Calculated properties

r²SCAN gives YPd2CuGa2 [P-3m1] a theoretical energy band gap of 0.00 eV.

HSE06 gives Co4ZrTaSi4 [Cmmm] (+1.6% biaxial strain in the (001) plane, other dimensions held) a theoretical energy band gap of 0.00 eV.

Measurements on GaN (phase not stated) find a band gap of 3.5 eV (direct, at low temperature). GW (G₀W₀@HSE06) gives GaN [P42/mnm] a theoretical energy band gap of 3.57 eV.

MS2 predicts that NiSn2 [R-3m] (using the AuSn2 cell parameters) has a theoretical energy band gap of 0.00 eV.

LDA predicts that In6P3As2Sb [Pmm2] has a theoretical energy band gap of 0.00 eV.

LDA predicts that ZrAuIn [F-43m] (-0.75% (111) biaxial strain) has a theoretical energy band gap of 0.48 eV.

HSE06 gives In2GaAs2Sb [P1] a theoretical energy band gap of 0.30 eV.

r²SCAN predicts that Rb2Na2SeTe [P4mm] has a theoretical energy band gap of 2.45 eV.

Experimentally, SrTiO3 (perovskite) has a band gap of 3.2 eV (indirect, approximate). HSE06 predicts that strontium titanate (SrTiO3) [R-3c] has a theoretical energy band gap of 3.40 eV.

HSE06 predicts that Ca2Sn3O8 [C2/m] (-1% [010] uniaxial strain) has a theoretical energy band gap of 4.36 eV.

HISS gives Cd3Zn2Se2Te3 [R3m] a theoretical energy band gap of 1.33 eV.

r²SCAN gives Zn2Cd3S3Te2 [R3m] a theoretical energy band gap of 0.29 eV.

r2SCAN+D4 predicts that Cd2ZnO3 [Cc] (at a pressure of 2.5 GPa) has a theoretical energy band gap of 0.20 eV.

evGW0@r2SCAN predicts that ordered Li0.25Na0.75I [I-42m] has a theoretical energy band gap of 6.70 eV.

PBEsol+D3(BJ) gives ordered Ba0.25Ca0.75O [Cmmm] a theoretical energy band gap of 2.51 eV.

HSE12 predicts that Y3Zr3Sb2As4 [P-1] has a theoretical energy band gap of 0.00 eV.

HISS predicts that ordered SrMg0.5Zn0.5 [P4/mmm] has a theoretical energy band gap of 0.00 eV.

HISS predicts that FeCoB2 [Imm2] has a theoretical energy band gap of 0.00 eV.

Experimentally, SrSe (Fm-3m) has a band gap of 3.81 eV (single crystal, optical spectra). RS-DDH predicts that SrSe [P63/mmc] has a theoretical energy band gap of 3.64 eV.

HSE06 predicts that Ca4SSe3 [Cmmm] (-1.2% biaxial strain in the (001) plane) has a theoretical energy band gap of 3.00 eV.

GGA-PBEsol predicts that CuAl5 [Pmmm] (on the lattice of AgAl5) has a theoretical energy band gap of 0.00 eV.

HSE06 gives Mg5Li [P-62m] a theoretical energy band gap of 0.00 eV.

r²SCAN predicts that dimanganese nitride (Mn2N) [P63/mmc] (+1.2% (0001) biaxial strain) has a theoretical energy band gap of 0.00 eV.

Experimentally, RhAs (B31, Pnma) has a band gap of 0 eV (a metal, no gap). HSE06 predicts that rhodium monoarsenide (RhAs) [P63/mmc] has a theoretical energy band gap of 0.00 eV.

HSE06 predicts that B2PSb [R3m] has a theoretical energy band gap of 0.88 eV.

r²SCAN gives Ni4MgIn5Sn2 [P-42m] a theoretical energy band gap of 0.00 eV.

HSE06 predicts that Zr2TiN [Immm] has a theoretical energy band gap of 0.00 eV.

In the lab, Cs2ZrBr6 (Fm-3m) shows an optical gap of 3.76 eV (nanostructure, UV-visible absorption onset). TM predicts that vacancy-ordered double perovskite cesium zirconium bromide [Fm-3m] has a theoretical energy band gap of 2.82 eV.

HSE06 predicts that Ca2BiSbO6 [R-3] has a theoretical energy band gap of 3.76 eV.

r2SCANh gives AgBiS [Pnma] a theoretical energy band gap of 0.59 eV.

HISS gives YFe2GeSi [I4mm] (+1.5% (001) biaxial strain) (remark: doubtful: the cell isn't fully relaxed) a theoretical energy band gap of 0.00 eV.

SCAN0 gives ordered Ga0.2Al0.8As [I-4m2] a theoretical energy band gap of 2.83 eV.